DFT results

Cu2SiSe2S (Cmc2_1)
functional: HSE06+D3
calculated electronic band gap: 2.0 eV

CdIn2GeN4 (Pc)
functional: r2SCAN meta-GGA
net magnetic moment μ: 0.0 μ_B/atom

Hf2Zr2NbC4N (R-3m), dilute solid solution of copper
functional: r2SCAN meta-GGA
enthalpy of solution of Cu: 2.64 eV
ΔH_sol(Cu) at saturation: 2.64 eV
relaxation volume of the Cu solute: -0.5 Å^3
solution enthalpy difference (at saturation minus from the element): 0.00 eV

CsZn4As3 (P4/mmm)
functional: r2SCAN meta-GGA
calculated electronic band gap: 0.2 eV

Cs2Ba3Mo3Re2O20 (Cc)
functional: HSE06 hybrid DFT
calculated smallest direct gap: 4.74 eV

CaSiO3 (I4/mcm)
functional: r2SCAN meta-GGA
enthalpy of formation: -3.1 eV per atom
measured: CaSiO3 (wollastonite-I): formation enthalpy -1632 kJ/mol (298 K)

Ca2Pd6Si (R-3m)
functional: DFT-LDA
G: 16 GPa
E-modulus: 46 GPa

Ti3C (Immm)
functional: r2SCAN meta-GGA
net magnetic moment μ: 0.0 μ_B/atom

ZnInGaO4 (R3m)
functional: DD-RSH-CAM with spin-orbit coupling
calculated electronic band gap: 4.4 eV
measured: ZnInGaO4 (R-3m): band gap 3.27 eV (powder, optical gap)

Ba31CaTi7SiN32(110) surface (P1)
functional: r2SCAN meta-GGA
remark: may be polar
γ_surf: 0.7 J m-2

TiSnMoO7(001) surface (P2_1/c)
functional: band alignment in G0W0 (on r2SCAN's bands)
G₀W₀ ionisation potential (IP): 9.28 eV
EA (G0W0, most stable surface): 6.25 eV

TaOI3(20-1) surface (C2/m)
functional: r2SCAN+rVV10
E_vac − E_VBM: 5.8 eV